Calculated properties

crystal	space group	functional	remark	result	experiment
hexagonal Zr2TiO3	P-62m	r2SCAN+U	the magnetic order is undecided	largest atom-resolved magnetic moment 0.33 μB; magnetization 0.00 T; spin polarization ratio at the Fermi energy (absolute value) 0.00 %; magnetic energy difference ΔE = E_other − EFM (lowest-energy other order) -4 meV per magnetic atom	-
Cu2MgO4	Fd-3m	r2SCAN meta-GGA	-	largest atom-resolved magnetic moment 1.04 μB; magnetization 0.65 T; magnetic energy difference ΔE = E_other − EFM (lowest-energy other order) 9 meV per magnetic atom	-
orthorhombic LiAlTi2V2O8	C2221	r2SCAN+U	-	largest atom-resolved magnetic moment 1.96 μB; magnetization 0.00 T; magnetic energy difference ΔE = E_other − EFM (lowest-energy other order) -143.2 meV per magnetic atom	-
tetragonal Li2La2Y4Ga	I4/mmm	r2SCAN meta-GGA	the magnetic order is undecided	largest atom-resolved magnetic moment 0.34 μB; magnetization 0.00 T; spin polarization ratio at the Fermi energy (absolute value) 0.00 %; magnetic energy difference ΔE = E_other − EFM (lowest-energy other order) -4 meV per magnetic atom	-
tetragonal Mn2FeH5	P4/nmm	r2SCAN meta-GGA	-	largest atom-resolved magnetic moment 3.93 μB; magnetization 0.00 T; spin polarization ratio at the Fermi energy (absolute value) 0.00 %; magnetic energy difference ΔE = E_other − EFM (lowest-energy other order) -69 meV per magnetic atom	-
tetragonal CaPr2Y2Zn3	P4/mmm	r2SCAN meta-GGA	4f moments left out; the magnetic order is undecided	largest atom-resolved magnetic moment 0.24 μB; magnetization 0.03 T; spin polarization ratio at the Fermi energy (absolute value) 11 %	-
cubic V3Cr3GaGe	Ia-3	r2SCAN meta-GGA	-	largest atom-resolved magnetic moment 2.16 μB; magnetization 0.23 T; spin polarization ratio at the Fermi energy (absolute value) 23 %	-
orthorhombic Zn2Ni2PdPtO8	P2221	r2SCAN+U	-	largest atom-resolved magnetic moment 1.68 μB; magnetization 0.00 T; magnetic energy difference ΔE = E_other − EFM (lowest-energy other order) -3 meV per magnetic atom	-
hexagonal MnCo3	P63/mmc	r2SCAN meta-GGA	-	largest atom-resolved magnetic moment 3.37 μB; magnetization 2.22 T; spin polarization ratio at the Fermi energy (absolute value) 71 %; magnetic energy difference ΔE = E_other − EFM (lowest-energy other order) 38 meV per magnetic atom	Co0.75Mn0.25 (alloy, Fm-3m): ordered moment = 0.6 μB (for Co, average moment), saturation moment per atom = 0.5 μB (magnetisation)
trigonal Fe10Co3Si11	P3	r2SCAN meta-GGA	-	largest atom-resolved magnetic moment 2.98 μB; magnetization 0.68 T; spin polarization ratio at the Fermi energy (absolute value) 33 %; magnetic energy difference ΔE = E_other − EFM (lowest-energy other order) 19 meV per magnetic atom	-
tetragonal Os2AlSi2	I4/mmm	vdW-DF-cx	the magnetic order is undecided	largest atom-resolved magnetic moment 0.30 μB; magnetization 0.13 T; spin polarization ratio at the Fermi energy (absolute value) 36 %; magnetic energy difference ΔE = E_other − EFM (lowest-energy other order) 3 meV per magnetic atom	-
hexagonal Fe2Ga	P6222	r2SCAN meta-GGA	-	largest atom-resolved magnetic moment 2.68 μB; magnetization 1.55 T; spin polarization ratio at the Fermi energy (absolute value) 4 %; magnetic energy difference ΔE = E_other − EFM (lowest-energy other order) 119 meV per magnetic atom	-